Calculated properties

According to vdW-DF2, zirconium tin carbide MAX phase in P63/mmc, #194 has a lattice parameter a of 3.465 Å and a c lattice constant of 14.874 Å. As measured, Zr2SnC (P63/mmc) has a = 3.358, c = 14.57 Å (211 MAX phase).
According to revPBE+D3, hexagonal perovskite Ba3MgSb2O9 has a lattice parameter a of 5.869 Å and a c lattice constant of 14.524 Å. Experimentally, it has a = 5.844, c = 14.409 Å (diffraction).